DFT results

- BiIn2SbS6 [Pmn21]: r2SCAN+rVV10 shear modulus 19 GPa, Young's modulus of elasticity 49 GPa
- FeSbO<sub>4</sub> (iron antimonate) [P2/c, no. 13]: DFT-HSE06 maximum atomic magnetic moment μ<sub>max</sub> 4.02 μB, J<sub>s</sub> 0.00 T, E(lowest non-FM order) − E(FM) -11 meV per magnetic atom
- Sr<sub>17</sub>Ti<sub>14</sub>O<sub>45</sub> [Pmm2, no. 25]: r2SCAN+U V/N 13.0 Å^3/atom
- BiVMoO<sub>7</sub> [P2<sub>1</sub>, no. 4]: r2SCAN+rVV10 net magnetization 0.00 μB per atom
- Cm<sub>3</sub>TaO<sub>7</sub> [Pnma, no. 62]: DFT-r2SCAN crystal density 10.91 g/cm^3, E<sub>hull</sub> (compound itself excluded from the hull) -29 meV per atom, energy of cohesion 7.05 eV per atom
- Li3Al3Sb4 [P-42m]: r2SCAN+rVV10 calculated E<sub>g</sub> (direct) 1.00 eV
- Ba2Sc8Ir5Cu3 [I4/mmm], (001) surface: DFT-r2SCAN γ<sub>surf</sub> 0.21 J/m²
- Zr<sub>2</sub>InN [P6<sub>3</sub>/mmc, no. 194], neutral v<sub>N</sub>: DFT-r2SCAN vacancy-induced change in total magnetic moment 0.00 μB
- VSbO<sub>5</sub> [C2/c, no. 15]: DFT-HSE06 calculated E<sub>g</sub> (direct) 3.50 eV, calculated electronic band gap E<sub>g</sub> with SOC included 3.50 eV
- Cs<sub>6</sub>GaAl<sub>3</sub>As<sub>2</sub>Se<sub>6</sub> [P2<sub>1</sub>, no. 4]: r2SCAN+rVV10 crystal density 4.25 g/cm^3, E<sub>hull</sub> (compound itself excluded from the hull) 54 meV per atom, energy of cohesion 3.47 eV per atom
- CaGe3 [R-3m]: r2SCAN+rVV10 formation energy per atom -0.39 eV per atom
- Ru2NdP2 [I4/mmm, no. 139]: DFT-r2SCAN V/N 16.8 Å^3/atom
- CuMg2GaTe4 [I-42m]: DFT-HSE06 calculated E<sub>g</sub> (direct) 1.94 eV, calculated electronic band gap E<sub>g</sub> with SOC included 1.67 eV
- LuSc<sub>2</sub>Ge<sub>3</sub> [Cmcm, no. 63]: DFT-r2SCAN net magnetization 0.00 μB per atom
- NaLiRh5CuAu4In20 [Cm]: DFT-r2SCAN incompressibility 84 GPa
- Zr<sub>2</sub>Ni<sub>2</sub>Cu<sub>5</sub> [C2/m, no. 12]: DFT-r2SCAN V/N 13.4 Å^3/atom
- TlZr4Te5 [P-6m2]: DFT-r2SCAN V/N 26.5 Å^3/atom
- ZnBeS<sub>2</sub> [I-42d, no. 122]: derived from a search for surface states (r2SCAN) (remark: may differ on a face or cut of like energy) surface-to-bulk band gap ratio (semilocal DFT) 98 %
- MoO<sub>3</sub> (molybdenum trioxide) [P2<sub>1</sub>, no. 4]: DFT-HSE06 calculated bandgap 3.22 eV [expt.: MoO3 (orthorhombic alpha-MoO3, Pnma): band gap 3.2 eV]
- NaTa<sub>6</sub>C<sub>6</sub> [I4/mmm, no. 139]: DFT-r2SCAN net magnetization 0.00 μB per atom
- Nb<sub>3</sub>GaSi<sub>5</sub> [C2, no. 5], (20-1)-oriented surface: DFT-r2SCAN WF 4.32 eV
- Ta<sub>7</sub>Nb<sub>6</sub>Te<sub>26</sub> [Ama2, no. 40]: r2SCAN+rVV10 (remark: the magnetic order is undecided) net magnetization 0.13 μB per atom
- CuHgZnAlTe<sub>4</sub> [I-4, no. 82], (100)-oriented surface: r2SCAN+rVV10 γ<sub>surf</sub> 0.58 J/m²
- V<sub>2</sub>OsB<sub>2</sub> [Pmmn, no. 59]: DFT-r2SCAN net magnetization 0.00 μB per atom